DFT results

Neutral V_Rh in tetragonal In5RhYb (P4/mmm) (28-atom cell, from the pure elements) was studied in PBEsol, where its E_form equals 1.68 eV.

Within AM05, Hf substituting for Ta (site 1 of 2) in TiTaC (R3m) (1 in 8) (remark: doubtful: it includes the strain energy of another functional's geometry) is found to have a substitution energy E_sub of -0.13 eV.

Within r²SCAN+rVV10, Sb_Bi (site 2 of 2) in rhombohedral Bi2FeMgO6 (R3) (1 in 8) is found to have a DOS within ~0.4 eV of EF of 0.095 states/eV per atom, a spin polarisation in the vicinity of the Fermi level of 94.59 %, a total spin magnetic moment of the cell of 18 Bohr magnetons and a largest atomic spin magnetic moment of 3.962 Bohr magnetons.

La_U in tetragonal UNCl (P4/nmm) (1 in 8) was studied in PBEsol (remark: doubtful), where its DOS within ~0.4 eV of EF equals 1.448 states/eV per atom and its spin polarisation in the vicinity of the Fermi level equals 94.28 %.

cubic GaPtZrLi (F-43m) was studied in r²SCAN+rVV10, where its enthalpy of formation equals -0.92 eV per atom.

Within HSE06, neutral Ag_Cu in rhombohedral CuAgPt2Sc4 (R-3m) (32-atom cell, from the pure elements) (remark: doubtful: it includes the strain energy of another functional's geometry) is found to have an E_form of 0.18 eV.

Within r²SCAN, monoclinic In5Ag8Ni (Pm) is found to have a DOS within ~0.4 eV of EF of 0.335 states/eV per atom.

The (11-20) surface of CoAuAgSn2 (P3m1) (4.3 Å film) was studied in r²SCAN, where its DOS within ~0.2 eV of EF equals 0.404 states/eV per atom and its largest atomic spin magnetic moment equals 1.760 Bohr magnetons.

trigonal Cu5Co5Ru2 (P3m1) was studied in PET-OMat-S (machine-learned potential), where its c44 equals 61.34 GPa and its ν (Hill average) equals 0.308.

tetragonal Pt2ZrSi2 (P4/nmm) was studied in PET-OMat-S (machine-learned potential), where its bulk modulus B0 equals 177 GPa.

A (100)-oriented surface of monoclinic AuLiS2 (C2/m) (13.4 Å film) was studied in HSE06, where its surface formation energy equals 0.16 J m⁻².

tetragonal Ga2ZnPt2 (P4/mbm) was studied in PBEsol, where its mean atomic volume equals 15.4 Å^3/atom.

Nb_Ta in AlB2-type TaB2 (P6/mmm) (1 in 8) was studied in WC, where its DOS within ~0.4 eV of EF equals 0.316 states/eV per atom.

Sb substituting for Mg in Mg2PN3 (Cmc21) (25% Sb) was studied in HSE06, where its theoretical largest energy gap near the Fermi level equals 0.575 eV, its theoretical highest occupied to lowest unoccupied eigenvalue gap equals 0.575 eV and its total spin magnetic moment of the cell equals 1 Bohr magnetons. Measurements on undoped Mg2PN3 (Cmc21) find an optical gap of 5.0 eV (at an unstated temperature, by diffuse reflectance spectroscopy).

Br_O (site 2 of 4) in monoclinic EuRbS2O8 (C2/c) (1 in 32) was studied in MACE-MPA-0 (machine-learned potential), where its substitution energy E_sub equals 1.73 eV.

Within PBEsol, Al_Ge in hexagonal Fe5Ge3 (P63/mcm) (1 in 12) is found to have a substitution energy E_sub of -0.17 eV.

Within r²SCAN, a (110)-oriented surface of tetragonal AlFe5Ti4 (P4/mmm) (8.2 Å film) (remark: doubtful) is found to have a DOS within ~0.2 eV of EF of 0.704 states/eV per atom, a spin polarisation in the vicinity of the Fermi level of -32.61 % and a largest atomic spin magnetic moment of 2.454 Bohr magnetons.

Within r²SCAN, Hf2SeTe3 (Pm) (remark: doubtful: it includes the strain energy of another functional's geometry) is found to have an enthalpy of formation of -1.12 eV per atom.

Within PBEsol, tetragonal CuNiY2C (P4/mmm) is found to have a DOS within ~0.4 eV of EF of 0.640 states/eV per atom.

P substituting for Sb (6-fold site) in a sheet of Bi2Sb2S3Se3 (1 in 12) was studied in BEEF-vdW (remark: doubtful), where its ionization potential (IP) equals 5.76 eV.

A (001)-oriented surface of tetragonal Ir2MgO6 (P42/mnm) (18.5 Å film) was studied in vdW-DF3-opt1, where its DOS within ~0.2 eV of EF equals 0.571 states/eV per atom.

Within PBEsol, a (100) film of Ba2TaAs3 (about 13 Å thick (on the ordered crystal's own axes), with P for the outermost As) is found to have a WF of 2.12 eV.

Within r²SCAN+rVV10, C_N in monoclinic MnN4H8Cl2 (C2/m) (1 in 12) is found to have a substitution energy E_sub of 0.82 eV.

Mn substituting for Si (next to 3 Ge and 1 Si) in SiGe (Cm) (1 in 18) was studied in PBEsol, where its total spin magnetic moment of the cell equals 3 Bohr magnetons and its largest atomic spin magnetic moment equals 2.978 Bohr magnetons.